Computed values

B3 Ga2 N6 Sc1 [Cm, monoclinic]
functional: HSEsol
computed band gap: 3.73 eV

Ba1 O6 Sr1 Zr2 [P4/mmm, tetragonal], biaxially strained by +3% in the (001) plane, cell otherwise fixed
functional: rigid-ion Morse (force field)
energy relative to the unstrained cell: 33.60 meV/atom
mean in-plane stress, positive in tension: 11.22 GPa

O5 Si1 Y2 [Cmcm, orthorhombic]
functional: PBE
volume: 13.5 Å³/atom
measured: O5 Si1 Y2 (C2/c): volume 13.32 Å³/atom (diffraction)

Co3 Cu2 [Immm, orthorhombic], uniaxial [100] strain of +0.8%
functional: LDA
longest distance from Cu to its first shell of neighbours: 2.466 Å
mean transverse strain: -0.255 %

NbMnN [I-4m2], on the lattice of VMnN
functional: PBE
density of states within about 0.2 eV of the Fermi level: 0.548 states/eV per atom
spin polarisation near the Fermi level: 4.56 %
largest spin moment on one atom: 1.626 μB

Al2 Ni1 Ti1 [I4/mmm, tetragonal], uniaxial [001] strain of +1.5%
functional: PBE
lattice constant a: 4.287 Å
lattice constant c: 6.182 Å
density: 4.692 g/cm³
mean distance to the nearest neighbour: 2.643 Å
shortest distance from Ti to its first shell of neighbours: 2.643 Å
longest distance from Ti to its first shell of neighbours: 2.643 Å

Ge3 La1 Rh1 [I4mm, tetragonal], -1% isotropic strain within the (001) plane
functional: PBE
volume: 20.0 Å³/atom

Ga1 In1 N4 Y2 [P2/m, monoclinic]
functional: PBEsol
density: 6.874 g/cm³
mean distance to the nearest neighbour: 2.290 Å
lattice constant a: 5.534 Å
lattice constant b: 3.358 Å
lattice constant c: 5.785 Å
β of the conventional cell: 110.0 °

Se1 Sn1 Te1, nanosheet
functional: r2SCAN
remark: doubtful
work function: 5.57 eV

SiO2 [Cc], -1.2% uniaxial strain along [010]
functional: PBEsol
energy relative to the unstrained cell: 0.488 meV/atom
uniaxial stress, positive in tension: -0.532 GPa

GaSe [I4/mcm], +2.4% uniaxial strain along [110], other dimensions held
functional: MACE-MPA-0 (machine-learned potential)
energy relative to the unstrained cell: 2.240 meV/atom
uniaxial stress, positive in tension: 1.207 GPa

Ba1 Cl2 O2 Zr1 [P4mm, tetragonal], pressure: 4 GPa
functional: PBE
remark: doubtful
hole mass (harmonic mean over directions): 1.525 m_e

O6 Si2 Zr1 [C222, orthorhombic], lattice parameters set to GeSi2O6 values
functional: r2SCAN
mean electron mass: 0.74 m_e

Cu2 S3 Sn1 [Cm, monoclinic], uniaxial [100] strain of +1%
functional: r2SCAN
computed band gap: 0.00 eV

As1 Ga3 P2 [P3m1, trigonal]
functional: PBEsol+D3(BJ)-ATM
lowest optical phonon at the zone centre (negative if imaginary): 59.82 cm⁻¹

Cu2NiIn [F-43m]
functional: r2SCAN
energy of formation: -0.01 eV/atom

MgCu2-type SrAl2
functional: PBEsol
remark: without LO-TO splitting
top optical phonon: 303 cm-1

B3 Ga1 N4 [C2/m, monoclinic]
functional: r2SCAN+D3(BJ)
lattice constant a: 27.28 Å
lattice constant b: 2.616 Å
lattice constant c: 4.476 Å
density: 3.297 g/cm³
mean distance to the nearest neighbour: 1.507 Å
β of the conventional cell: 94.22 °

Ta2NbCN2 [Cm], Cm order with 56% unlike pairs
functional: PBE
energy of formation: -0.89 eV/atom

Ga1 In1 Mg3 O6 [R3m, rhombohedral]
functional: PBEsol
volume: 11.8 Å³/atom

Ge1 N4 Si1 Zn2 [Pc, monoclinic], biaxially strained by +3% in the (010) plane, cell otherwise fixed
functional: PBEsol
mean electron mass: 0.23 m_e

Hf1 O6 Pb2 Sn1 [P4/mmm, tetragonal]
functional: LDA
computed smallest direct gap: 2.400 eV

brownmillerite Sr2In2O5 [Ima2], +1.6% uniaxial strain along [100]
functional: r2SCAN
volume: 15.8 Å³/atom
measured: unstrained Sr2In2O5 (Ima2): volume 15.46 Å³/atom (diffraction)

h-BN [P63/mmc], +1.5% uniaxial strain along [1-100]
functional: LDA
energy relative to the unstrained cell: 5.194 meV/atom
uniaxial stress, positive in tension: 12.53 GPa

Ce2GaSb4As [I4mm], -2.4% biaxial strain in the (001) plane
functional: PET-OMat-S (machine-learned potential)
volume: 24.4 Å³/atom

α-Li3N, -0.5% isotropic strain within the (0001) plane
functional: r2SCAN
remark: doubtful
mean electron mass: 0.38 m_e

Ge3 Ni4 Si1 [Pm, monoclinic], -2.4% isotropic strain within the (100) plane
functional: PBEsol
longest distance from Si to its first shell of neighbours: 2.394 Å
strain normal to the (100) plane: 3.058 %

Ge1 N2 O1 Si1 [Cm, monoclinic]
functional: PBE
volume: 13.2 Å³/atom

Lu2 Mg9 Sc1 [P-3m1, trigonal]
functional: RPBE
elastic constant C33: 92.98 GPa
elastic constant C44: 15.07 GPa
Poisson's ratio (Hill average): 0.334
longitudinal speed of sound in a polycrystal: 4.215 km/s
transverse speed of sound in a polycrystal: 2.106 km/s
elastic Debye temperature: 241.6 K

BaZrAu4Al4 [P4mm], at 2 GPa
functional: PBE
volume: 20.3 Å³/atom

O4 Ti1 Zr1 [P-4m2, tetragonal], pressure: 5 GPa
functional: PET-OMat-S (machine-learned potential)
remark: without LO-TO splitting
top optical phonon: 672 cm-1
measured: O4 Ti1 Zr1 (zirconium titanate, Zr/Ti disordered, Pbcn) at ambient pressure: highest zone-centre phonon 790 cm⁻¹ (powder, Raman spectroscopy)

Cs1 I2 Tl1 [P4/mmm, tetragonal]
functional: PBE
shear modulus (Hill average): 4.59 GPa
Young's modulus (Hill average): 12.30 GPa
elastic constant C11: 25.87 GPa
elastic constant C12: 6.25 GPa
elastic constant C13: 6.01 GPa